Computed values

Formula & Symmetry & Case & Method & Remark & Result & expt. \\
\hline
manganese aluminum boride MAB phase & Cmmm & uniaxially strained by +2% along [001] & rVV10 & - & calculated band gap E$_{g}$ 0.00 eV & unstrained Mn2AlB2 (Cmmm): band gap 0 eV (metallic, no gap) \\
Ba5Ga5Sn & P-6m2 & - & DFT-LDA & - & electronic DOS in a window of about ±0.4 eV centered on the Fermi energy 0.410 states/eV per atom & - \\
Co$_{9}$B$_{2}$Ge$_{4}$ & I-42m & - & SevenNet-0 (machine-learned potential) & without LO-TO splitting & ω$_{max}$(Γ) 547 cm-1 & - \\
Ni$_{2}$VSi$_{3}$ & P-4m2 & - & PBEsol+DMFT & - & maximum long-time d-shell magnetic moment in the paramagnetic phase 0.608 Bohr magnetons; largest equal-time local magnetic moment of any d shell 1.987 Bohr magnetons; m*/m$_{band}$ 1.443 & - \\
tin ditelluride & Fd-3m & - & SevenNet-l3i5 (machine-learned potential) & - & Hill shear modulus 6.09 GPa; aggregate Young's modulus Y (VRH) 16.32 GPa; second-order elastic constant C$_{11}$ 22.27 GPa; second-order elastic constant C$_{12}$ 14.45 GPa; second-order elastic constant C$_{44}$ 8.19 GPa; Poisson's ratio from the Hill-averaged bulk and shear moduli 0.341 & - \\
Sr2YScAg4Zn4 & C2/m & - & r2SCAN meta-GGA & - & electronic DOS in a window of about ±0.4 eV centered on the Fermi energy 0.713 states/eV per atom & - \\
In$_{3}$Gd$_{3}$Si & Imm2 & - & PET-OMat-S (machine-learned potential) & without LO-TO splitting & ω$_{max}$(Γ) 316 cm-1 & - \\
In$_{3}$NiCo$_{2}$ & P4/mmm & - & PET-OMat-S (machine-learned potential) & without LO-TO splitting & ω$_{max}$(Γ) 186 cm-1 & - \\
Al$_{5}$FePdSr & Imm2 & - & HLE17 & - & electronic DOS in a window of about ±0.2 eV centered on the Fermi energy 0.387 states/eV per atom; DOS spin polarization near E$_{F}$ -24.72 %; largest local spin magnetic moment μ$_{spin}$ 2.337 Bohr magnetons & - \\
AlAuTi$_{2}$ & I4/mmm & with the lattice vectors of Hf$_{2}$AuAl & HSE06 hybrid DFT & - & net spin moment 0.54 μB/atom & - \\
RbSbSeTe & R3m & - & r2SCAN meta-GGA & doubtful & harmonic average of the effective mass of holes over crystal directions 0.790 m_0 & - \\
MoCrSm$_{2}$O$_{8}$ & I-4m2 & uniaxially strained by +3% along [001] & HISS & - & net spin moment 1.00 μB/atom & - \\
AgPd2Sn4 & R-3m & - & PET-OMat-S (machine-learned potential) & - & minimum optical phonon frequency ω$_{min}$ at the Γ point (imaginary modes negative) 41.39 cm-1 & - \\
Sn$_{3}$Cd$_{5}$ & P4/mmm & - & r2SCAN meta-GGA & - & V/N 24.1 A^3/atom & - \\
GaNi$_{2}$BiO$_{6}$ & R3 & -3.6% biaxial strain parallel to (11-20) & r²SCAN+rVV10 & - & largest local spin magnetic moment μ$_{spin}$ 1.549 Bohr magnetons & - \\
XeF$_{3}$ & P2$_{1}$/c & - & rSCAN & - & calculated band gap E$_{g}$ 3.56 eV & - \\